First-principles data

r2SCAN+SOC gives TaLuS$_2$ (space group #187) an energy of formation of -1.1 eV per atom.
r2SCAN predicts that NbRuPtAl (space group #99) has an energy of formation of -0.7 eV per atom.
PET-OMAD-S (machine-learned potential) predicts that TiCu$_2$Pt (space group #225) has an energy of formation of -0.4 eV per atom.
PBEsol gives TaIrCo$_2$ (space group #123) an energy of formation of -0.4 eV per atom.
LAK gives D022-TiGa$_3$ (remark: doubtful: it includes the strain energy of another functional's geometry) an energy of formation of -0.3 eV per atom.
LDA predicts that ordered In$_{0.5}$Sc$_{0.5}$N (space group #156) has an energy of formation of -1.1 eV per atom.
LDA gives LiRuIn2 (space group Fm-3m) an energy of formation of -0.2 eV per atom.
PW91 predicts that VWC (space group #31) (remark: doubtful: it includes the strain energy of another functional's geometry) has an energy of formation of -0.4 eV per atom.
PET-OMat-S (machine-learned potential) predicts that TaSiC$_2$ (space group #160) has an energy of formation of 0.1 eV per atom.
revTPSS gives CuMgO2 (space group R3m, rhombohedral) (remark: doubtful: it includes the strain energy of another functional's geometry) an energy of formation of -1.4 eV per atom.
vdW-DF-C09 predicts that AgCuAl$_2$ (space group #187) has an energy of formation of -0.1 eV per atom.
SCAN predicts that CaWO4 (space group I41/a) (remark: doubtful: it includes the strain energy of another functional's geometry) has an energy of formation of -2.9 eV per atom. Experimentally, CaWO4 (I41/a) has a formation enthalpy of -1645.2 kJ/mol (scheelite, 298.15 K).
PBEsol gives Hf$_2$TiC$_3$ (space group #164) an energy of formation of -1.0 eV per atom.
PBE+SOC gives B2 VRu (space group Pm-3m) an energy of formation of -0.2 eV per atom.
PBE predicts that CaAu$_5$ (space group #216) (remark: doubtful: it includes the strain energy of another functional's geometry) has an energy of formation of -0.4 eV per atom.
LDA gives rutile IrO$_2$ an energy of formation of -1.2 eV per atom. In experiments on it, the formation enthalpy is -243 kJ/mol (298 K, Barin thermochemical tables).
PET-MAD-S 1.6 (machine-learned potential) gives LaRuSi3 (space group I4mm) an energy of formation of -0.7 eV per atom.
r2SCAN gives Ga$_3$P$_2$As (space group #119) an energy of formation of -0.5 eV per atom.
PBEsol predicts that ordered Si$_{0.25}$Ge$_{0.75}$O$_2$ (space group #71) has an energy of formation of -2.0 eV per atom.
PBEsol gives GaAl$_2$P$_2$N (space group #119) an energy of formation of -0.6 eV per atom.
r2SCAN predicts that Au$_4$BiPb (space group #216) has an energy of formation of 0.0 eV per atom.
optB88-vdW predicts that Na$_2$Li (space group #140) has an energy of formation of 0.0 eV per atom.
PBEsol gives AlB$_2$P$_2$As (space group #119) an energy of formation of -0.2 eV per atom.
PBEsol predicts that ordered Ba$_{0.25}$Sr$_{0.75}$Cl$_2$ (space group #221) has an energy of formation of -2.6 eV per atom.